DFT results

r2SCAN meta-GGA gives D019 titanium trialuminide a mean atomic volume of 16 A^3/atom.
PET-OMat-S (machine-learned potential) predicts that GaRuTi (Imma) has a mean atomic volume of 15 A^3/atom.
r2SCAN+rVV10 predicts that Sc4In3YTe4 (I4mm) has a DOS within ~0.4 eV of EF of 0.816 states/eV per atom.
DSH+SOC gives Pb5S2Se3 (I4/mmm) (-1.5% biaxial strain in the (001) plane) (remark: doubtful: the gap is so narrow that the bands may be crossed or inverted) a calculated bandgap of 0.1 eV.
PET-OMat-S (machine-learned potential) predicts that YInSSe (R3m) has a heat of formation of -1.4 eV/atom.
r2SCAN meta-GGA gives ZrSc3As2 (P-4m2) a crystallographic density Dx of 5.195 g/cm3, an average nearest-neighbor distance of 2.783 angstrom, a unit-cell parameter a of 4.012 angstrom, a c-axis length of 7.466 angstrom and an average nearest-neighbor distance at the 9-coordinate As site of 2.873 angstrom.
optPBE-vdW gives InAuMg (F-43m) a lowest Γ-point phonon frequency excluding acoustic modes (imaginary reported as negative) of 119.6 cm^-1.
PET-OMat-S (machine-learned potential) predicts that Ti6PdPt (Pm-3) (+1.5% biaxial strain in the (110) plane) has a strain energy of 4.247 meV/atom and a mean in-plane stress σ∥ (positive = tensile) of 2.826 GPa.
GGA-PBEsol gives La2AsSe (P4/mmm) a C13 of 19.87 GPa, a C33 of 191.5 GPa, a C44 of 24.99 GPa, an intraband plasma frequency ωp (isotropic average) of 4.061 eV, an unscreened plasma energy in the basal plane of 4.022 eV and a Drude plasma frequency for light polarized along c of 4.136 eV.
GGA-PBEsol predicts that AgZrHf2 (P4/mmm) (on the lattice of Hf2NbAg) has a basal-plane ρλ of 6.719 10⁻¹⁶ Ω m² and an out-of-plane (c-axis) ρλ product of 11.00 10⁻¹⁶ Ω m².
r2SCAN meta-GGA predicts that Zn2SrBaGe2 (P-3m1) (remark: doubtful) has a Drude plasma frequency for light polarized along c of 0.932 eV and an out-of-plane (c-axis) ρλ product of 173.0 10⁻¹⁶ Ω m².
HSE06 hybrid DFT gives Ni2SrSi2N (Fmmm) a mean atomic volume of 14 A^3/atom.
HSE06 hybrid DFT gives magnesium germanium nitride (R3m) (+3% biaxial strain in the (10-10) plane, other dimensions held) a calculated direct gap Eg,dir of 1.101 eV. Experimentally, MgGeN2 (Pna21) has a band gap of 4.28 eV (film, optical transmittance).
HSEsol predicts that In4NAs3 (Amm2) (-2.25% biaxial strain in the (001) plane) has a lowest Γ-point phonon frequency excluding acoustic modes (imaginary reported as negative) of 34.89 cm^-1.
r2SCAN meta-GGA gives BiRuZrLi (F-43m) a harmonic average of the effective mass of holes over crystal directions of 0.621 m0.
SevenNet-0 (machine-learned potential) predicts that Heusler SnRu2Mn (remark: not the ground state) has a lowest Γ-point phonon frequency excluding acoustic modes (imaginary reported as negative) of 78.40 cm^-1.
r2SCAN meta-GGA gives SrCdO2 (R-3m) a crystallographic density Dx of 6.431 g/cm3, an average nearest-neighbor distance of 2.444 angstrom, a unit-cell parameter a of 3.531 angstrom, a c-axis length of 16.65 angstrom and an average nearest-neighbor distance at the 6-coordinate Sr site of 2.512 angstrom.
GGA-PBEsol gives Sr2Pt2Al (Immm) (on the lattice of Sr2Pt2Sn) a λ of 0.296 and an electron mean free path at room temperature of 10.59 nm.
GGA-PBEsol predicts that silver gallium ditelluride (P1) (remark: doubtful: differences from other cells or methods may come from unequal k-meshes, smearings or other settings) has a highest Γ-point phonon frequency of the simulation cell of 235.2 cm^-1.
PET-OMat-S (machine-learned potential) gives delafossite CoPdO2 (-0.8% biaxial strain in the (10-10) plane) (remark: without LO-TO splitting) a highest-frequency Γ mode without LO–TO splitting of 698 cm^-1. Measurements on unstrained CoPdO2 (delafossite, R-3m) find a highest zone-centre phonon of 730 cm⁻¹ (single crystal).
r2SCAN meta-GGA predicts that Co2NbTaSi2 (P-4m2) has an average electron effective mass of 0.25 m0.
PET-OMat-S (machine-learned potential) gives InNiCoMn (F-43m) a heat of formation of 0.0 eV/atom.
PET-MAD-S 1.6 (machine-learned potential) gives SnCuPTe (R3m) a VRH shear modulus G of 21.97 GPa, a Young's modulus (Voigt–Reuss–Hill average) of 58.61 GPa, a C11 of 90.81 GPa, a C12 of 43.52 GPa, a C13 of 38.33 GPa and a C33 of 108.5 GPa.
HSE06 hybrid DFT predicts that ilmenite-type zinc metagermanate (R-3) has a calculated bandgap of 4.4 eV.
PET-OMAD-S (machine-learned potential) gives InTlSr2Cl2Br4 (Pm) a VRH shear modulus G of 6.35 GPa, a Young's modulus (Voigt–Reuss–Hill average) of 16.72 GPa, a highest Γ-point phonon frequency of the simulation cell of 183.1 cm^-1, a ΔE_mix vs. P21/m SrInClBr2 and P21/m SrTlClBr2 of -0.063 meV/atom, a Poisson's ratio from the Hill-averaged bulk and shear moduli of 0.318 and a polycrystalline longitudinal elastic wave velocity vl of 2.311 km/s.
GGA-PBEsol predicts that alpha-stannous sulfide (-0.75% uniaxial strain along [010]) has a lowest Γ-point phonon frequency excluding acoustic modes (imaginary reported as negative) of 38.18 cm^-1.
r2SCAN+D3(BJ) predicts that Sn2TiS6 (P-31m) has a mean atomic volume of 22 A^3/atom.
r2SCAN+D3(BJ) predicts that CuAlTe2 (R3m) (+4.5% uniaxial strain along [1-100], other dimensions held) has a DOS within ~0.2 eV of EF of 0.075 states/eV per atom.
AM05 gives Zn3Au4Zr (P4/mmm) a heat of formation of -0.3 eV/atom.
r2SCAN meta-GGA gives Cu3SbS4 (P-43m) (on the lattice of Cu3AsS4) a lowest Γ-point phonon frequency excluding acoustic modes (imaginary reported as negative) of 67.48 cm^-1.
HISS gives GaIn4AsSb4 (R3m) (at 4.5 GPa) (remark: doubtful) a calculated direct gap Eg,dir of 0.472 eV.
optPBE-vdW predicts that AlCoPt2 (P4/mmm) has a heat of formation of -0.5 eV/atom.